Calculated properties

* α-Cu3V2O8, point defect Ag_Cu (5-fold site), 1/6 substitution: PBEsol0 (remark: doubtful) computed width of the largest electronic gap close to EF 2.617 eV; vs observed: undoped Cu3V2O8 (P-1): band gap = 2.18 eV (powder, diffuse reflectance)
* MgAl2O4 in I41/amd, Ge substituting for Mg, 1 in 4: PBE0-1/3 computed width of the largest electronic gap close to EF 4.741 eV, computed E_LUMO − E_HOMO 4.741 eV
* Ag3Zn3Al2 in C2/m, (010) surface, 4.6 Å film: HSE06 computed bandgap energy 0.00 eV
* BiSbTe in Pnma, neutral point defect V_Sb, supercell of 24 atoms: HSE06 computed width of the largest electronic gap close to EF 0.461 eV, computed E_LUMO − E_HOMO 0.000 eV
* SnZrS3(010) surface in Pnma, 3.7 Å thick film: HISS ionization energy 6.98 eV
* TiCo3(100) surface in I4/mmm, 5.3 Å thick film: WC (remark: doubtful) mean density of states in a window of roughly ±0.2 eV centred on EF 1.405 states/eV per atom, degree of spin polarisation around EF -60.55 %, maximum spin magnetic moment on a single atom 1.542 μB
* LaTi2Ir2 in I4/mmm, neutral point defect Ir_Ti, supercell of 25 atoms: PBEsol mean density of states in a window of roughly ±0.4 eV centred on EF 0.825 states/eV per atom
* Pb4Sn3S6Se in Cm, neutral point defect V_Pb (site 4 of 4), supercell size: 42 atoms, reference: pure elements: HSE06 (remark: doubtful: it includes the strain energy of another functional's geometry) formation energy E_f 1.51 eV
* Cs2PaF7 in C2/c, neutral point defect Li_i, supercell of 40 atoms: r2SCAN net spin magnetization integrated over the cell 1 μB, maximum spin magnetic moment on a single atom 0.441 μB
* ordered In0.8Ga0.2As0.4Sb0.6 in I-4m2: PBEsol (remark: without LO-TO splitting) highest phonon wavenumber at q = 0 (without LO–TO splitting) 215 cm^-1
* TaRh in P4/nmm, neutral O interstitial, 32-atom cell: r2SCAN largest host-atom relaxation distance 0.171 Å
* MoFeRh14 in P4/mmm, neutral point defect Fe_Rh (site 4 of 5), supercell size: 32 atoms, reference: pure elements: r2SCAN (remark: doubtful) formation energy E_f 0.22 eV